First-principles data

According to DFT (PBE), orthorhombic ordered Ta1.5Nb0.5O5 (space group Pmm2) has a calculated minimum vertical band gap of 2.493 eV. At the PET-OMat-S (machine-learned potential) level, trigonal Na2VF6 (space group P-31m) (remark: without LO-TO splitting) shows a highest-frequency Γ mode without LO–TO splitting of 573 1/cm. According to rev-vdW-DF2, trigonal WMoS2Se2 (space group P3m1) has a mass per unit volume of 7.224 g/cm3, a mean nearest-neighbor separation of 2.459 angstrom, a cell length a of 3.235 angstrom, a unit cell dimension c of 12.73 angstrom and a ⟨dNN⟩ (Mo site, 6-fold coordination) of 2.475 angstrom. According to DFT (r2SCAN), orthorhombic AuHgGe8 (space group C222) (remark: doubtful) has a DOS at the Fermi level of 0.323 states/eV per atom. According to DFT (PBEsol), cubic Fe (space group Fm-3m) (remark: doubtful) has a Voigt-Reuss-Hill Poisson ratio ν_VRH of 0.244, a vL (polycrystal) of 7.811 km/s, a S-wave velocity of the polycrystalline material of 4.544 km/s and a Debye temperature from elastic constants of 699.4 K. When Fe (Im-3m) is measured, the longitudinal speed of sound is 5960 m/s and the transverse speed of sound is 3.24 km/s (polycrystal, 295 K). When Fe (phase not stated) is measured, the Debye temperature is 467 K (calorimetric, approximate high-temperature limit). When Fe (α, Im-3m) is measured, the Poisson's ratio is 0.28 (293 K). At the DFT (PBE) level, LiFePO4 (space group R-3) (+1.5% biaxial strain in the (0001) plane) (remark: not the ground state) shows a maximum spin magnetic moment on a single atom of 3.328 μ_B, a total energy per atom referenced to zero strain of 2.712 meV per atom and a mean in-plane normal stress in the tension-positive convention of 2.587 GPa. Experiment gives unstrained LiFePO4 (olivine, Pnma) an ordered moment of 3.93 μB (single crystal, for Fe, 10 K, single-crystal neutron diffraction). At the DFT-LDA level, GeTiO3 (space group Pm-3m) shows a bulk elastic modulus of 211 GPa. At the DFT (PBEsol) level, rhombohedral HgGeSb2 (space group R3m) (-0.8% [0001] uniaxial strain) shows a volume per atom of 31.5 Å³ per atom. According to rev-vdW-DF2, BN (space group Fmm2) (-3% uniaxial strain along [001]) has a maximum first-shell N–neighbour separation r_max of 1.441 angstrom and a mean lateral strain ε_lat of 0.038 %. According to DFT (PBE), trigonal MnFe2 (space group P-3m1) (-1.5% (0001) biaxial strain) has a density of electronic states g(E) within roughly 0.2 eV on either side of the Fermi level of 1.238 states/eV per atom, an average Fermi velocity of 2.751 10⁵ m/s, a near-EF spin polarization of 52.33 %, a maximum spin magnetic moment on a single atom of 2.047 μ_B and a mean in-plane normal stress in the tension-positive convention of -7.004 GPa. According to DFT (PBE), Al5P3As2 (space group R3m) has a volume per atom of 21.9 Å³ per atom. According to PET-MAD-S 1.6 (machine-learned potential), Ga2NP (space group Pmc21) has a bulk elastic modulus of 119 GPa. According to PBEsol+U, a sheet of SnGeRhVTe6 (+2.4% biaxial strain in its plane) (remark: doubtful) has an E_vac − E_CBM of 4.47 eV. At the DFT (PBEsol) level, Na2La2Ti3O10 (space group I4/mmm) shows an electron effective mass m* of 0.58 mₑ. At the DFT (PBE) level, a freestanding sheet of ordered WTe0.5Se1.5 shows a directional harmonic mean hole mass ⟨1/mh*⟩⁻¹ of 0.474 mₑ. At the PBE+D3(BJ) level, monoclinic Co5MnO12 (space group C2/m) shows a density of electronic states g(E) within roughly 0.4 eV on either side of the Fermi level of 0.728 states/eV per atom and a near-EF spin polarization of -58.78 %. According to DFT (PBEsol), oP10-FeB4 (+1.5% (010) biaxial strain) has a maximum first-shell B–neighbour separation r_max of 2.128 angstrom and a lattice strain perpendicular to the (010) planes of -0.556 %. According to SCAN, hexagonal SrCuSb (space group P63/mmc) has a density of electronic states g(E) within roughly 0.2 eV on either side of the Fermi level of 0.052 states/eV per atom. According to Tersoff (force field), alpha-GaN (-0.75% (0001) biaxial strain) has a total energy per atom referenced to zero strain of 1.698 meV per atom and a mean in-plane normal stress in the tension-positive convention of -3.223 GPa. According to DFT (PBE), orthorhombic ordered Hf0.5Zr0.5O2 (space group Cmmm) has a calculated minimum vertical band gap of 3.588 eV. According to DFT (PBE), LuMgAlC2 (space group P-4m2) has a calculated band gap Eg of 0.39 eV. According to DFT (r2SCAN), hexagonal La2CoNi7Zn2 (space group P-6m2) (+2% (0001) biaxial strain) has a calculated band gap Eg of 0.00 eV. At the DFT (PBEsol) level, tetragonal La3FeAl2O9 (space group P4/mmm) (+0.8% (001) biaxial strain) shows a volume per atom of 10.9 Å³ per atom. At the DFT (PBE) level, high-temperature clinoenstatite (MgSiO3) (space group C2/c) (+0.5% [100] uniaxial strain) shows a volume per atom of 11.2 Å³ per atom. When unstrained MgSiO3 (Pbca) is measured, the volume is 10.41 Å³/atom (diffraction).